rhombohedral CoNiSi$_4$ (R$\bar{3}$m, no. 166), substitutional Ge impurity at the Si site (4-fold site), 1 in every 16 substituted | DFT (PBEsol) | cell parameter a: 3.783 Å | c-axis lattice parameter: 18.55 Å | ⟨d$_{NN}$⟩ (dopant site, 4-fold coordination): 2.349 Å | relative variation of the volume per atom: 0.989 %
monoclinic CuInW$_2$O$_8$ (C2/c, no. 15) | DFT (PBEsol) | cell parameter a: 9.533 Å | b lattice parameter: 11.62 Å | c-axis lattice parameter: 4.969 Å | D$_{calc}$: 8.137 g/cm³ | mean nearest-neighbor separation: 1.897 Å | β angle of the conventional unit cell: 91.60 deg [measured: a = 9.658, b = 11.65, c = 4.986 Å (X-ray diffraction, on the paper's own axes)]
pyrite-type rhodium diselenide | DFT (PBE) | cell parameter a: 6.082 Å | D$_{calc}$: 7.700 g/cm³ | mean nearest-neighbor separation: 2.526 Å | shortest nearest-neighbor distance: 2.526 Å [measured: a = 6.002 Å (pyrite), density 8.03 g/cm³ (pyrite, powder, experimental density)]
CuAu-type InGaP$_2$, substitutional Sn impurity at the In site, 1 in every 8 substituted | DFT (PBE) | cell parameter a: 4.055 Å | c-axis lattice parameter: 5.765 Å | ⟨d$_{NN}$⟩ (dopant site, 4-fold coordination): 2.565 Å | relative variation of the volume per atom: 0.989 %
rhombohedral Hf$_2$Zr$_2$C$_3$N (R3m, no. 160) | DFT (PBEsol) | cell parameter a: 3.265 Å | c-axis lattice parameter: 31.93 Å
rhombohedral GaAlAsBi (R3m, no. 160) | DFT (PBE) | cell parameter a: 4.314 Å | c-axis lattice parameter: 21.19 Å | D$_{calc}$: 5.552 g/cm³ | mean nearest-neighbor separation: 2.568 Å | shortest nearest-neighbor distance: 2.484 Å
orthorhombic PbSnSSe (Pmm2, no. 25), substitutional Ga impurity at the Pb site, 12.5% Ga substitution | DFT (PBE) | cell parameter a: 4.216 Å | b lattice parameter: 6.002 Å | c-axis lattice parameter: 4.385 Å | ⟨d$_{NN}$⟩ (dopant site, 6-fold coordination): 2.987 Å | relative variation of the volume per atom: -1.823 %
Pb$_3$SnI$_8$, sheet | DFT (PBEsol) | cell parameter a: 4.519 Å | b lattice parameter: 15.65 Å | mean nearest-neighbor separation: 3.195 Å | separation of the outermost nuclei along the surface normal: 3.740 Å | average distance between Sn and its 6 nearest neighbours: 3.170 Å